First-principles data

A (100)-oriented surface of tetragonal Lu2Au2Sn [P4/mbm] was studied in DFT-r2SCAN, where its surface energy equals 1.2 J m-2.
Within DFT-r2SCAN, monoclinic MnCo3B4 [Pm] is found to have a largest atomic magnetic moment of 2.19 Bohr magnetons, a saturation magnetisation μ_0M_s of 0.42 T, a Fermi-level spin polarization magnitude of 64 % and an energetic preference for ferromagnetism over the lowest-lying alternative ordering of 12 meV per magnetic atom. In experiments on Co0.75Mn0.25B (alloy, Pnma), the saturation moment per atom is 0.2646 μB (VSM).
Within DFT-r2SCAN, a (211)-oriented surface of orthorhombic La2Au5Ge3 [Ibam] is found to have a surface energy of 0.9 J m-2.
The (10-10) surface of HfTi3 [P63/mmc] was studied in DFT-r2SCAN, where its WF equals 3.9 eV.
Rb2GeTe5 [I4/mcm] was studied in DFT-HSE06, where its theoretical minimum direct band gap equals 0.87 eV and its bandgap calculated with spin–orbit coupling (SOC) equals 0.80 eV.
Within r²SCAN+rVV10, monoclinic Rb2CrS3 [C2/c] is found to have an E_form of -1.2 eV/atom.
monoclinic IrS4 [P21/c] was studied in r²SCAN+rVV10, where its net spin moment equals 0.0 μB/atom.
Within DFT-r2SCAN, a Ni interstitial defect (Ni_i) in orthorhombic Gd3AlO6 [Cmc21] is found to have a Ni–host binding energy for a single guest atom of -3.80 eV, a V(host + one Ni atom) − V(host) of 9.4 Å³ and a total magnetic moment of the cell with one extra Ni atom relative to the pristine cell of 0.00 Bohr magnetons.
Within DFT-r2SCAN, orthorhombic Ba2Rh2Pb [Immm] is found to have a shear elastic modulus of 21 GPa and a Young's modulus (Y) of 54 GPa.
Within the study of adsorption in HSE06+D4 (starting from r²SCAN's structures), a (10-14)-oriented surface of rhombohedral YHfN2 [R-3m] is found to have an adsorption energy of hydrogen from HSE06 with the D4 dispersion correction of -0.32 eV.
Within DFT-PBEsol, a (023)-oriented surface of orthorhombic Ti4BeN2 [Cmcm] is found to have a surface energy of 2.5 J m-2.
Within RPBE, a (101)-oriented surface of orthorhombic CaPtGe [Pnma] (remark: on (101), next to Ca and Ge) is found to have a dissociation barrier of adsorbed O2 (RPBE) of 0.03 eV and a DFT-RPBE energy of side-by-side O2 dissociation products of -5.30 eV.
Tl6MgCl8 [Fm-3m] was studied in DD-RSH-CAM with spin-orbit coupling, where its theoretical energy band gap equals 4.1 eV.
A (121)-oriented surface of orthorhombic perovskite lanthanum scandate was studied in DFT-r2SCAN, where its surface energy equals 1.2 J m-2.
Within HSEsol, orthorhombic LaScSe3 [Pnma] is found to have an average volume per atom of 24 Å³ per atom.
A Se atom occupying a Ge lattice site (Se_Ge) in monoclinic SrHfGeO5 [C2/c] was studied in the study of a defect in HSE06 (with r²SCAN's lattice and size correction), where its donor ionisation energy E_C − E_D calculated with HSE06 equals 2.85 eV and its min(E_T − E_V, E_C − E_T) for the deepest defect level in HSE06 equals 2.66 eV.
orthorhombic NdNiP2 [Pnma] was studied in DFT-r2SCAN (remark: 4f moments left out), where its net spin moment equals 0.0 μB/atom.
Within DFT-r2SCAN, CoPd2Pt2 [I4/mmm] is found to have a B_0 of 216 GPa.
Within r²SCAN+rVV10, a (01-15)-oriented surface of rhombohedral Y2Rh3Al [R-3m] is found to have a surface energy of 2.0 J m-2.
Within DFT-r2SCAN, rhombohedral FeCr8Mo7F48 [R-3] is found to have an E_form of -2.9 eV/atom.
Within r²SCANh, monoclinic Ba8Ca7La8Bi8ZnO48 [C2/m] is found to have a net spin moment of 0.0 μB/atom.
Y2TeS2 [Immm] was studied in r²SCAN+rVV10, where its shear elastic modulus equals 25 GPa and its Young's modulus (Y) equals 65 GPa.
Within DD-r²SCANH with spin-orbit coupling, CaSiSbP [I212121] is found to have a theoretical energy band gap of 1.4 eV.
Within DFT-r2SCAN, a (110)-oriented surface of CsCl-type ZrZn (remark: on (110), next to Zr) is found to have a r²SCAN barrier height ΔE‡ for dissociating adsorbed NH3 of 0.76 eV and a transition-state energy E_TS for dissociative adsorption of NH3 (r²SCAN) of -0.377 eV.
Within DFT-r2SCAN, monoclinic Ca2Cu2HfS5 [C2/m] is found to have a shear elastic modulus of 33 GPa and a Young's modulus (Y) of 84 GPa.
hexagonal Zr3GeC2 [P63/mmc] was studied in DFT-r2SCAN, where its E_form equals -1.0 eV/atom.
A (001)-oriented surface of tetragonal TbNi2Ge2 [I4/mmm] (NSP calculation) was studied in DFT-r2SCAN, where its surface energy equals 1.5 J m-2.
Within DFT-r2SCAN, a (102)-oriented surface of tetragonal Nb4CuSi [P4/mcc] is found to have a surface energy of 2.5 J m-2.
Within r²SCAN+rVV10, a (001)-oriented surface of tetragonal SrAl4 [I4/mmm] is found to have a WF of 3.2 eV. Experimentally, SrAl4 (body-centred tetragonal, I4/mmm) has a work function of 3.05 eV (film, (001) face, UPS secondary electron cutoff).
Within DFT-r2SCAN, hexagonal HfMn6Sn6 [P6/mmm] is found to have an average volume per atom of 19 Å³ per atom.
Within r²SCANh, triclinic TlAg15Ga16Se24S8 [P1] is found to have a bandgap calculated with spin–orbit coupling (SOC) of 1.57 eV, a calculated density of 5.48 g cm⁻³ and a decomposition energy ΔE_d (compound minus competing phases) of 18 meV atom⁻¹.
monoclinic AgTa2Te4 [Pm] was studied in DFT-r2SCAN, where its E_form equals -0.3 eV/atom.